ordered K₁.₅Na₀.₅MoO₄ in No. 15 by DFT-r2SCAN -> cell volume per atom 16.9 Å^3/atom; vs experimental value: volume = 17.14 Å³/atom (290 K, diffraction)
Mg₄O₁₂Pb₃Ti in No. 146 by r²SCAN+rVV10 -> cell volume per atom 11.6 Å^3/atom
half-Heusler BiNiY, (1 0 0) slab, non-spin-polarized by r²SCAN+rVV10 -> vacuum work function 3.43 eV
NaNdO₆Ti₂ in No. 31 by DFT-r2SCAN -> formation energy from the elements -3.29 eV per atom
AcBi₂IO₄ in No. 123 by DD-r²SCANH with spin-orbit coupling -> computed band gap E_g 1.96 eV
niobium oxytrichloride in No. 15, (2 0 1̄) slab by r²SCAN+rVV10 (remark: may be polar) -> surface energy σ 0.25 J m-2
ZnTe doped to 10^17.4 cm⁻³ with phosphorus, grown at 930 °C in 10^0 bar of hydrogen with the anion chemical potential a fraction 0.5 of the way from the anion-poor to the anion-rich limit, and subsequently annealed at 400 °C by HSE (33% exact exchange) defect energies in mass action (remark: in holes, at the solubility limit) -> doping limit in cm⁻³ (log10) 19.14
Si_(1−x)Ge_x (x = 5%) doped with 10^18.5 cm⁻³ B and grown at 900 °C by VASP (PBEsol) -> log10 p (cm^-3) 18.50, acceptor ionisation energy 0.0253 eV, thermodynamic supersaturation -0.295 eV
B2 barium selenide by DFT-HSE06 -> computed minimum direct band gap 2.25 eV; vs experimental value: BaSe (phase not stated): smallest direct gap = 3.66 eV (2 K, at X)
Dy₂MgPd₂ in No. 127 by DFT-r2SCAN -> cell volume per atom 21.9 Å^3/atom
NiPdF4 in Cmmm by DFT-r2SCAN -> computed minimum direct band gap 1.80 eV
Br₆Ca₂Hg in No. 148 by rev-vdW-DF2 -> cell volume per atom 31.4 Å^3/atom
AcIn in No. 221 by r²SCAN+rVV10 -> cell volume per atom 34.1 Å^3/atom
Cu–0.072% Sn with a grain size of 200 nm and Σ5(310) grain boundaries by PBE segregation energy in McLean's isotherm -> solute remaining in the grains 0.015 at%
Ag₃Bi₂Na₃ in No. 166 by r²SCAN+rVV10 -> magnetic moment 0.00 μB per atom
MnNi₅ in No. 10 by DFT-r2SCAN -> D_calc 8.71 g/cm3, formation energy ΔE_cp relative to the most competing phases 74 meV/atom, cohesive energy 4.48 eV per atom, electronic density of states at the Fermi level N(E_F) 0.82 per eV per atom